Compound; Symmetry; System; lab value; Functional; Remark; Result
B1 cadmium sulfide; -; +2% biaxial strain in the (001) plane; unstrained CdS (greenockite, P63mc): band gap 2.4 eV; evGW@r2SCAN; -; calculated smallest direct gap 2.693 eV
tetragonal Au3ZnAl2; P4/mmm, #123; on the lattice of Ni3ZnAl2; -; HISS; -; calculated band gap 0.00 eV
trigonal MgCdZn2O4; P3m1, #156; -; -; WC; doubtful: it includes the strain energy of another functional's geometry; formation energy -1.62 eV per atom
Ta3Mo2; R-3m; -; -; DFT (LDA); -; density of states within about 0.2 eV of the Fermi level 0.648 states/eV per atom
rhombohedral Ti2Pt2GeSn; R3m, #160; -; -; EV93; -; hole mass (harmonic mean over directions) 0.742 m_e
rhombohedral CuSnAsTe; R3m, #160; -; -; PET-OMAD-S (machine-learned potential); -; volume 26.8 Å³ per atom
tetragonal SrCa2LaRh; P4/mmm, #123; -; -; DFT-HSE06; -; formation energy -0.34 eV per atom
rhombohedral Cd5S4Se; R3m, #160; -; -; DFT-r2SCAN; -; "density 4.904 g/cm³; mean distance to the nearest neighbour 2.554 Å; lattice constant a 4.191 Å; lattice constant c 51.38 Å; mean distance from the Cd site to its 4 nearest neighbours 2.568 Å"
tetragonal Ir5Pt3; P4/mmm, #123; -; -; DFT-HSE06; -; volume 14.4 Å³ per atom
orthorhombic CaYCuSe3; Cmcm, #63; -; -; DFT-HSE06; -; calculated smallest direct gap 2.160 eV
Ba2ZrSnO6; Fm-3m; at 3 GPa; -; DFT-PBEsol; without LO-TO splitting; highest zone-center phonon frequency 793 cm⁻¹
ScZr3; P-6m2; -; -; DFT-r2SCAN; -; "resistivity times mean free path, ρλ (in the basal plane) 17.35 10⁻¹⁶ Ω m²; resistivity times mean free path, ρλ (along c) 31.95 10⁻¹⁶ Ω m²"
rock-salt AgCl; Fm-3m; -0.8% uniaxial strain along [111]; "unstrained AgCl (Fm-3m): electronic permittivity 3.97; unstrained AgCl (chlorargyrite, Fm-3m): refractive index 2.096 (at 486 nm)"; DFT-r2SCAN; -; "lowest optical phonon at the zone centre (negative if imaginary) 113.6 cm⁻¹; mean electronic relative permittivity 4.527; long-wavelength refractive index (mean over directions) 2.128; birefringence (extraordinary less ordinary index) -0.008"
orthorhombic Cs2Na2TiTe4; C222, #21; -; -; HISS; -; calculated band gap 2.32 eV
orthorhombic RuGa2; Fddd, #70; +1.5% biaxial strain in the (001) plane; -; SCAN+rVV10; -; "energy relative to the unstrained cell 6.663 meV/atom; mean in-plane stress, positive in tension 4.449 GPa"
MgZrPdCu; F-43m; -; -; DFT-r2SCAN; -; "density 7.074 g/cm³; mean distance to the nearest neighbour 2.792 Å; lattice constant a 6.448 Å; mean distance from the Cu site to its 8 nearest neighbours 2.792 Å"